Calculated properties

ScAsO3 in R3m, No. 160 was studied in PBEsol, where its static dielectric constant equals 10.0. Sc2Co3Ga in R-3m, No. 166 (at p = 2.5 GPa) was studied in r²SCAN, where its computed E_gap equals 0.00 eV. T′-La2CuO4 in I4/mmm, No. 139 ((100) plane strained biaxially by -1.5%) was studied in PBEsol, where its near-Fermi-level density of states (DOS, window half-width ≈ 0.2 eV) equals 0.161 states/eV per atom, its strain energy equals 4.104 meV/atom and its direction-averaged in-plane stress σ_ip (positive for tension) equals -3.243 GPa. Within Stillinger-Weber (force field), Cd2HgZnSe4 in Cm, No. 8 ((001) plane strained biaxially by +1.6%) is found to have a strain energy of 4.017 meV/atom and a direction-averaged in-plane stress σ_ip (positive for tension) of 1.504 GPa. ordered Sn0.5Ge0.2Si0.3 in R3m, No. 160 was studied in LAK, where its computed E_gap equals 0.00 eV. Within r²SCAN, Rb2SeI4 in I4/mmm, No. 139 is found to have a static dielectric constant of 7.3. Within MACE-MPA-0+D3(BJ) (machine-learned potential), Sr2AlTaO6 in R-3, No. 148 is found to have a formation energy of -3.33 eV per atom. Within HSE06, InS in Pnnm is found to have a mean atomic volume of 25.4 Å³ per atom. In the lab, it shows a volume of 23.29 Å³/atom (diffraction). orthorhombic perovskite KNbO3 ((010) plane strained biaxially by -0.8%) was studied in MS-B86bl, where its mean atomic volume equals 13.5 Å³ per atom. In experiments on unstrained KNbO3 (Amm2), the volume is 12.94 Å³/atom (diffraction). Within HSE06, HfTi3CN3 in Pm-3m, No. 221 (with the lattice vectors of HfZr3CN3) is found to have a computed E_gap of 0.00 eV. RuB in P63/mmc was studied in PBEsol+SOC, where its formation energy equals -0.18 eV per atom. Within GW (G0W0 from PBE), Na2LiWO3F3 in R3, No. 146 is found to have a computed E_gap of 7.63 eV. Ti2VAlC2 in P63mc was studied in PBEsol (remark: without LO-TO splitting), where its maximum zone-center phonon frequency (no LO-TO splitting) equals 688 cm⁻¹. Within SCAN0, AgCuHgSiSe4 in I-4 is found to have a computed direct band gap of 1.733 eV. Within r²SCAN, PbCl2 in P21/m, No. 11 ((100) plane strained biaxially by +1%) is found to have a lowest zone-center optical phonon frequency (negative if imaginary) of 37.74 cm⁻¹. Within PET-OMAD-S (machine-learned potential), Na2CsNbO4 in I-42m, No. 121 ((001) plane strained biaxially by -3%) is found to have a mean atomic volume of 17.4 Å³ per atom. Within PBEsol, Zn5AuCu2 in I4/mmm, No. 139 (remark: without LO-TO splitting) is found to have a maximum zone-center phonon frequency (no LO-TO splitting) of 230 cm⁻¹. Au2TiAl in Fm-3m, No. 225 (with the lattice vectors of Zr2TiAl) was studied in PBEsol, where its lowest zone-center optical phonon frequency (negative if imaginary) equals 42.58 cm⁻¹. ordered GaSe0.5S0.5 in R3m, No. 160 was studied in rVV10, where its lowest zone-center optical phonon frequency (negative if imaginary) equals 21.16 cm⁻¹. Within r²SCAN, cubic BAs (uniaxial strain ∥ [001]: +1.5%) (remark: without LO-TO splitting) is found to have a maximum zone-center phonon frequency (no LO-TO splitting) of 691 cm⁻¹. In experiments on unstrained BAs (zinc blende, F-43m), the highest zone-centre phonon is 697.7 cm⁻¹ (single crystal, Raman spectroscopy). Within LDA, TaRhAl in Imma (remark: doubtful: it includes the strain energy of another functional's geometry) is found to have a formation energy of -0.55 eV per atom. Within r²SCAN, Ba4Y3LuO10 in Cm, No. 8 ((010) plane strained biaxially by -2%) (remark: without LO-TO splitting) is found to have a maximum zone-center phonon frequency (no LO-TO splitting) of 697 cm⁻¹. In4BSb5 in R3m, No. 160 was studied in r²SCAN (remark: without LO-TO splitting), where its maximum zone-center phonon frequency (no LO-TO splitting) equals 517 cm⁻¹. Within r²SCAN, BeHg3Te4 in I-42m, No. 121 is found to have a maximum zone-centre vibrational frequency of the computational cell of 409.4 cm⁻¹. Rb2TeO4 in I-42m, No. 121 was studied in LDA, where its static dielectric constant equals 4.1. ScIrGa2 in Cmcm, No. 63 (at p = 4.5 GPa) was studied in PET-OMat-S (machine-learned potential), where its lowest zone-center optical phonon frequency (negative if imaginary) equals 71.96 cm⁻¹. hexagonal MoP ((0001) plane strained biaxially by +0.5%) was studied in MS2, where its near-Fermi-level density of states (DOS, window half-width ≈ 0.2 eV) equals 0.399 states/eV per atom, its Fermi velocity averaged over the Fermi surface equals 6.058 10⁵ m/s, its strain energy equals 0.864 meV/atom and its direction-averaged in-plane stress σ_ip (positive for tension) equals 1.883 GPa. Within PET-MAD-S 1.6 (machine-learned potential), Au2Cu in P4/nmm, No. 129 is found to have a mean atomic volume of 15.7 Å³ per atom. Within MS1, MoSi2-type Ti2Pd in I4/mmm, No. 139 (uniaxial strain ∥ [100]: -0.75%) is found to have a mean atomic volume of 15.9 Å³ per atom. In experiments on unstrained Ti2Pd (I4/mmm), the volume is 16.00 Å³/atom (diffraction). Within PBEsol, ordered Ta0.25Nb0.75 in P2/m, No. 10 (with the lattice vectors of TaMo3) is found to have a near-Fermi-level density of states (DOS, window half-width ≈ 0.2 eV) of 1.296 states/eV per atom, a Drude plasma energy ħω_p averaged over directions of 9.317 eV and a (ρλ)_avg over directions of 3.927 10⁻¹⁶ Ω m². Rb3AuBr2 in Immm (on the lattice of Rb3AuI2) was studied in TPSS, where its computed E_gap equals 3.44 eV. Within r²SCAN, Al4NAsSb2 in R3m, No. 160 is found to have a ρ_calc of 4.033 g/cm^3, a mean distance to the closest neighbouring atom of 2.328 Å, a lattice parameter a of 3.986 Å, a c-axis length of 39.53 Å and a mean bond length between the N site and its 4 nearest neighbours of 2.225 Å.